{"compound": "Li2CaTiO4", "space_group": "P3121", "method": "r²SCAN", "calculated least direct gap [eV]": 5.35}
{"compound": "SrMgBe2H8", "space_group": "P-3", "method": "HSE", "calculated least direct gap [eV]": 5.76}
{"compound": "SrAg2GeSe4", "space_group": "I222", "method": "HSE", "calculated least direct gap [eV]": 0.76}
{"compound": "monoclinic NaSbS2", "space_group": "C2/c", "lab value": "NaSbS2 (alloy, Fm-3m): smallest direct gap 2.0 eV (film, optical absorption)", "method": "HSE", "calculated least direct gap [eV]": 1.58}
{"compound": "Ca(SCN)2", "space_group": "C2/m", "method": "r²SCAN", "calculated least direct gap [eV]": 3.39}
{"compound": "AgNbO3", "space_group": "Pmc21", "lab value": "AgNbO3 (Pbcm): optical gap 2.8 eV (roughly, at an unstated temperature, by optical absorption, on a polycrystal)", "method": "HSE", "calculated least direct gap [eV]": 3.32}
{"compound": "MgAlSiN3", "space_group": "Cc", "method": "HSE", "calculated least direct gap [eV]": 5.80}
{"compound": "CaMoN2", "space_group": "P63/mmc", "method": "r²SCAN", "calculated least direct gap [eV]": 1.16}
{"compound": "Mg2ZnBN3", "space_group": "Pmmm", "method": "HSE", "calculated least direct gap [eV]": 2.38}
{"compound": "Ba3Ce2O7", "space_group": "Cmc21", "method": "HSE", "calculated least direct gap [eV]": 4.12}
{"compound": "ReTc5Sn2As12", "space_group": "Cmc21", "method": "HSE", "calculated least direct gap [eV]": 1.26, "calculated band gap with spin-orbit coupling [eV]": 1.05}
{"compound": "Cs4Au2BiP", "space_group": "Amm2", "method": "HSE", "calculated least direct gap [eV]": 1.71}
{"compound": "BaZnBe2O4", "space_group": "P-62c", "method": "HSE", "calculated least direct gap [eV]": 4.38}
{"compound": "CsNiF5", "space_group": "Immm", "method": "HSE", "calculated least direct gap [eV]": 1.98}
{"compound": "double perovskite Sr2ZnMoO6", "space_group": "I4/m", "method": "HSE", "calculated least direct gap [eV]": 3.79}
{"compound": "SrPb2F6", "space_group": "P-3m1", "method": "HSE", "calculated least direct gap [eV]": 6.16}
{"compound": "NaAlTe2", "space_group": "I-42d", "method": "r2SCAN+rVV10", "calculated least direct gap [eV]": 2.83}
{"compound": "CsScO2", "space_group": "P63/mmc", "method": "HSE", "calculated least direct gap [eV]": 4.39}
{"compound": "MgZnGeTe3", "space_group": "P3m1", "method": "HSE", "calculated least direct gap [eV]": 2.10}
{"compound": "CuAsP", "space_group": "P21/c", "method": "HSE", "calculated least direct gap [eV]": 1.26}
{"compound": "ZrSn2F8", "space_group": "C2", "method": "HSE", "calculated least direct gap [eV]": 5.81}
{"compound": "BaAg2Te2", "space_group": "C2/m", "method": "r²SCAN", "calculated least direct gap [eV]": 1.34}
{"compound": "CsReCl4", "space_group": "P4/mmm", "method": "HSE", "calculated least direct gap [eV]": 2.84}
{"compound": "TlScTe2", "space_group": "R-3m", "method": "r2SCAN+rVV10", "calculated least direct gap [eV]": 0.61}